DFT results

Within r2SCAN0, Ba3Gd2P4S16 (No. 60) is found to have a ΔEf of -1.45 eV per atom.

Be3Mn4Si3O12S (No. 218) was studied in r2SCAN, where its cohesive energy E_coh equals 5.88 eV per atom.

Cs2HgCl4 (No. 62) was studied in B3LYP, where its theoretical band gap equals 4.57 eV.

Within r2SCAN+D4, half-Heusler TiNiSb is found to have a local spin moment on Ti of 0.43 μB.

Sr2Bi2O5 (No. 62) was studied in MS2, where its theoretical smallest direct band-gap energy Eg,dir equals 2.34 eV.

Within r2SCAN+D4, PbBrF (P4/nmm) is found to have an orientation-averaged shear modulus G of 18.9 GPa, an E (polycrystalline average) of 49.6 GPa, a ν_iso of 0.315, a single-crystal elastic constant C11 of 81.0 GPa, a single-crystal elastic constant C12 of 42.0 GPa and a single-crystal elastic constant C13 of 36.7 GPa.

FeSi-type OsSi was studied in optB86b-vdW, where its cell volume per atom equals 13.6 Å³/atom. When it is measured, the volume is 13.22 Å³/atom (diffraction).

Within optB86b-vdW, pyrite-type RuS2 is found to have a ΔEf of -0.66 eV per atom. In the lab, it shows a formation enthalpy of -48.1 kcal/mol, or -0.695 eV/atom (298 K).

PbBi2S4 (No. 62) was studied in vdW-DF-cx, where its ΔEf equals -0.48 eV per atom.

zinc-blende ZnS was studied in HSEsol, where its transverse optical phonon frequency at the Γ point equals 284 cm^-1. When it is measured, the zone-centre TO phonon is 34.3 meV (zincblende, single crystal, 300 K, inelastic neutron scattering).

Within LAK, KV4O10 (No. 63) is found to have a length of lattice vector a of 3.651 angstrom, a length of lattice vector b of 11.568 angstrom and a cell length c of 18.989 angstrom. In experiments on KV4O10 (Cmcm), a = 3.678, b = 11.612, c = 18.633 Å (diffraction, on the paper's own axes).

Within revPBE, spinel MnFe2O4 is found to have a single-crystal elastic constant C33 of 187 GPa, a single-crystal elastic constant C44 of 67.4 GPa and a single-crystal elastic constant C66 of 67.4 GPa.

D024 TiNi3 was studied in revPBE, where its cell volume per atom equals 12.0 Å³/atom. As measured, it has a volume of 11.67 Å³/atom (diffraction).

alpha-PbAlO(BO3) was studied in r2SCANh, where its theoretical band gap equals 4.10 eV.

orthorhombic YTiO3 was studied in B3LYP, where its single-crystal elastic constant C33 equals 289 GPa, its single-crystal elastic constant C44 equals 54.9 GPa and its single-crystal elastic constant C66 equals 82.0 GPa.

Within LAK, B2 TiOs is found to have a length of lattice vector a of 3.109 angstrom. Experiment gives it a = 3.081 Å (B2).